Crystal  Symmetry  System  Functional  Remark  Result  lab value
Sc$_{3}$GeO  Pm$\bar{3}$m  -  MACE-MPA-0 (machine-learned potential)  -  min. optical phonon freq. at Γ (imag. as negative) 102.9 cm⁻¹  -
Bi$_{3}$AsTe$_{6}$  R3m  -  rVV10  -  volume per atom 34.4 A^3/atom  -
Au$_{2}$Ni$_{2}$La$_{3}$  C2/m  -  DFT (PBEsol)  -  Ni–neighbour distance averaged over the 2 closest atoms 2.365 angstrom  -
AlIn$_{3}$Sb$_{3}$As  Cm  -  AM05  doubtful: it includes the strain energy of another functional's geometry  heat of formation -0.12 eV/atom  -
Nb2WMoC4  Cm  -  DFT (PBEsol)  -  heat of formation -0.21 eV/atom  -
NbO-type WN  -  -  PET-OMAD-S (machine-learned potential)  -  volume per atom 11.4 A^3/atom  WN (P-6m2): volume 10.23 Å³/atom (diffraction)
MoNb$_{2}$Hf  P4/mmm  sheared by +4.5% between the [001] and [100] axes  DFT (PBEsol)  without LO-TO splitting  highest-frequency Γ mode without LO–TO splitting 231 cm⁻¹  -
γ'-MoC  P6$_{3}$/mmc  at 12 gigapascals  PET-OMat-S (machine-learned potential)  -  min. optical phonon freq. at Γ (imag. as negative) 128.0 cm⁻¹  -
Au$_{2}$HPS$_{4}$  P1  -  WC  -  volume per atom 21.5 A^3/atom  -
NiPtCoMn  Pmmm  -  DFT (PBEsol)  without LO-TO splitting  highest-frequency Γ mode without LO–TO splitting 269 cm⁻¹  -
PbBrI  R$\bar{3}$m  +2% biaxial (0001) strain at constant perpendicular cell length  HSE12s  -  calculated minimum vertical band gap 3.014 eV  -
SnCaKRbO$_{4}$  P2/m  (001) in-plane biaxial strain of +3%  r2SCAN meta-GGA  -  min. optical phonon freq. at Γ (imag. as negative) 67.67 cm⁻¹; mean high-frequency relative permittivity 3.450; n$_{∞}$ (orientational average) 1.857  -
CoAsO$_{4}$  C2/m  -  vdW-DF3-opt1  -  volume per atom 10.5 A^3/atom  -
Al$_{3}$GaIn$_{2}$P$_{6}$  C222  -  HSE06 hybrid DFT  -  calculated minimum vertical band gap 2.470 eV  -
Al$_{2}$PtHf$_{6}$  P$\bar{6}$2m  (11$\bar{2}$0) in-plane biaxial strain of -2%  optB86b-vdW  -  calculated VBM–CBM gap 0.00 eV  -
NbTi$_{5}$C$_{2}$N$_{4}$  Amm2  -  HSEsol  -  calculated VBM–CBM gap 0.00 eV  -